Calculated properties

At the r2SCAN+D4 level, Hf2AsSe2 (R-3m) shows a bulk modulus of 43 GPa.

At the DFT-r2SCAN level, LaPa7O19 (R3m) shows a bulk modulus of 198 GPa.

At the DFT-r2SCAN level, Ta2MoTcNi2B4 (Pmm2) shows a bulk modulus of 303 GPa.

At the DFT-r2SCAN level, Nb9Bi (P4/mmm) shows a bulk modulus of 164 GPa.

According to DFT-r2SCAN, Os2ZrSn (Fm-3m) has a bulk modulus of 232 GPa.

At the DFT-PBEsol level, hexagonal tungsten carbide (P-6m2) shows a bulk modulus of 410 GPa. Measurements on it find a bulk modulus of 439 GPa (hexagonal).

According to r2SCAN+rVV10, Ba2HfNbO6 (Fm-3m) has a bulk modulus of 182 GPa.

At the DFT-r2SCAN level, LiSr4CeCd4P7 (R3m) shows a bulk modulus of 58 GPa.

At the DFT-PBEsol level, Cu2GeO3 (Cmc21) shows a bulk modulus of 53 GPa.

According to r2SCAN+rVV10, ZrSeS2 (P21/m) has a bulk modulus of 39 GPa.

At the r2SCAN+U level, K2NiF5 (P4/mmm) shows a bulk modulus of 30 GPa.

According to r2SCAN+U, β-Sr2VO4 has a bulk modulus of 77 GPa. Experiment gives Sr2VO4 (I4/mmm) a bulk modulus of 135 GPa (powder, Vinet fit).

At the DFT-PBEsol level, HoCoSi (Pnma) shows a bulk modulus of 125 GPa.

According to DFT-r2SCAN, Hf2B2N (P-6m2) has a bulk modulus of 262 GPa.

At the DFT-r2SCAN level, TiVO3 (R3c) shows a bulk modulus of 213 GPa.

According to DFT-r2SCAN, Cd3InAsSe2S (Pmm2) has a bulk modulus of 54 GPa.

At the r2SCAN+rVV10 level, Zn4Sb2Te3 (P2221) shows a bulk modulus of 48 GPa.

At the r2SCAN+U level, Sm7ScMo6O30 (R-3) shows a bulk modulus of 139 GPa.

According to DFT-PBEsol, Li4C4Sb (P21/m) has a bulk modulus of 80 GPa.

At the r2SCAN+U level, AgPb2Ni2V3O12 (I41/acd) shows a bulk modulus of 112 GPa.

According to DFT-r2SCAN, GaSiCN (R3m) has a bulk modulus of 212 GPa.

At the DFT-r2SCAN level, V4CAs3 (P63/mmc) shows a bulk modulus of 182 GPa.

At the DFT-r2SCAN level, MoSI (F-43m) shows a bulk modulus of 49 GPa.

At the r2SCAN+rVV10 level, BaPtP2O7 (C2/c) shows a bulk modulus of 37 GPa.

According to DFT-r2SCAN, Cs6CdGeSb4 (P21/m) has a bulk modulus of 10 GPa.

According to r2SCAN+U, Cu4Co3AlO8 (R-3m) has a bulk modulus of 197 GPa.

At the DFT-r2SCAN level, Mg2Ge5N8 (P21/m) shows a bulk modulus of 152 GPa.

At the DFT-r2SCAN level, Zr2MnCo4SnSb2 (P3m1) shows a bulk modulus of 147 GPa.

According to DFT-r2SCAN, In5Ga2 (Ibam) has a bulk modulus of 45 GPa.

According to DFT-r2SCAN, Tm5Pb3Ge (C2/m) has a bulk modulus of 65 GPa.

At the r2SCAN+rVV10 level, Cs4Pd (Cmcm) shows a bulk modulus of 3 GPa.

At the r2SCAN+rVV10 level, C29H4 (P-3m1) shows a bulk modulus of 149 GPa.